Calculated properties

GGA-PBEsol gives I substituting for Te (site 3 of 6) in a sheet of BiSb3Te6 (1 in 18) a lattice constant a of 4.240 Å, a lattice constant b of 23.73 Å, a height between the outermost atoms of 3.907 Å, a mean distance from the doped site to its nearest neighbour of 3.269 Å and a change in area per atom of -0.662 %.

GGA-PBEsol predicts that boron replacing carbon (site 2 of 2) in 4H-SiC (P63mc, hexagonal) (substitution level 1/16) has a lattice constant a of 3.087 Å, a lattice constant c of 10.17 Å, a mean distance from the doped site to its 4 nearest neighbours of 1.946 Å and a change in volume per atom of 1.356 %.

GGA-PBEsol gives Hf2 N5 Ti2 V1 (I4mm, tetragonal) a lattice constant a of 3.056 Å and a lattice constant c of 21.65 Å.

GGA-PBEsol predicts that bismuth replacing germanium in C1 Ge1 Si2 (P3m1, trigonal) (substitution level 1/9) has a lattice constant a of 3.433 Å, a lattice constant c of 5.993 Å, a mean distance from the doped site to its 4 nearest neighbours of 2.567 Å and a change in volume per atom of 1.904 %.

GGA-PBEsol gives Sb substituting for Ge in Pd4Al3Ge (R3) (1 in 4) a lattice constant a of 6.935 Å, a lattice constant c of 8.460 Å, a mean distance from the doped site to its 7 nearest neighbours of 2.688 Å and a change in volume per atom of 1.704 %.

r²SCAN predicts that gallium replacing silicon (site 2 of 4) in Pt3 Si4 Ti1 (Pm, monoclinic) (substitution level 1/16) has a lattice constant a of 5.554 Å, a lattice constant b of 3.572 Å, a lattice constant c of 6.196 Å, a mean distance from the doped site to its 8 nearest neighbours of 2.664 Å and a change in volume per atom of 0.521 %.

PBE+D3(BJ) gives Bi1 Sb1 Se1 Te2 (P2/m, monoclinic) a lattice constant a of 7.354 Å, a lattice constant b of 4.237 Å, a lattice constant c of 10.12 Å, a density of 7.226 g/cm³, a mean distance to the nearest neighbour of 3.001 Å and a β of the conventional cell of 104.1 °.

GGA-PBE gives ordered Hf0.5Ti0.5O2 (I-4m2, tetragonal) a lattice constant a of 3.911 Å, a lattice constant c of 10.15 Å, a density of 6.213 g/cm³, a mean distance to the nearest neighbour of 1.997 Å and a mean distance from Ti to its 6 nearest neighbours of 1.992 Å. When Hf0.5Ti0.5O2 (Pbcn) is measured, the density is 7.21 g/cm³.

GGA-PBE gives B2 YAu (Pm-3m) a lattice constant a of 3.603 Å, a density of 10.15 g/cm³, a mean distance to the nearest neighbour of 3.121 Å and a shortest distance between two atoms of 3.121 Å. In experiments on it, a = 3.559 Å (diffraction).

GGA-PBEsol predicts that B substituting for C in TiNbCN (P3m1) (11.1% B) has a lattice constant a of 2.971 Å, a lattice constant c of 5.535 Å, a mean distance from the doped site to its 6 nearest neighbours of 2.242 Å and a change in volume per atom of 0.717 %.

GGA-PBEsol predicts that Pb substituting for Al in MgInAlO4 (R3m) (1 in 4) has a lattice constant a of 3.353 Å, a lattice constant c of 25.53 Å, a mean distance from the doped site to its 5 nearest neighbours of 2.182 Å and a change in volume per atom of 6.045 %.

r²SCAN predicts that orthorhombic MgSiN2 (Pna21) has a lattice constant a of 5.269 Å, a lattice constant b of 6.447 Å, a lattice constant c of 4.982 Å, a density of 3.156 g/cm³, a mean distance to the nearest neighbour of 1.821 Å and a shortest distance between two atoms of 1.732 Å. As measured, it has a = 5.272, b = 6.473, c = 4.986 Å (300 K, time-of-flight neutron powder diffraction, on the paper's own axes) and a density of 3140 kg/m³ (ceramic, 300 K).

DFT-LDA gives boron replacing zinc in ordered Zn0.5Cd0.5Te (P-4m2, tetragonal) (substitution level 1/8) a lattice constant a of 4.351 Å, a lattice constant c of 6.239 Å, a mean distance from the doped site to its 4 nearest neighbours of 2.344 Å and a change in volume per atom of -1.629 %.

GGA-PBE predicts that carbon replacing nitrogen (next to 3 Ti) in N8 Sn3 Ti3 (P-6, hexagonal) (C doping level: 6.25%) has a lattice constant a of 8.708 Å, a lattice constant c of 3.369 Å, a mean distance from the doped site to its 3 nearest neighbours of 2.013 Å and a change in volume per atom of 1.391 %.

GGA-PBE gives ordered Sn0.75Ge0.25O2 (P2/m, monoclinic) a lattice constant a of 4.732 Å, a lattice constant b of 3.173 Å and a lattice constant c of 9.500 Å.

GGA-PBEsol gives tetragonal SrTiO3 (I4/mcm) a lattice constant a of 5.498 Å, a lattice constant c of 7.824 Å, a density of 5.152 g/cm³, a mean distance to the nearest neighbour of 2.089 Å and a shortest distance between two atoms of 1.953 Å. As measured, it has a = 5.507, c = 7.796 Å (50 K). As measured, SrTiO3 (cubic perovskite, Pm-3m) has a density of 5.14 g/cm³.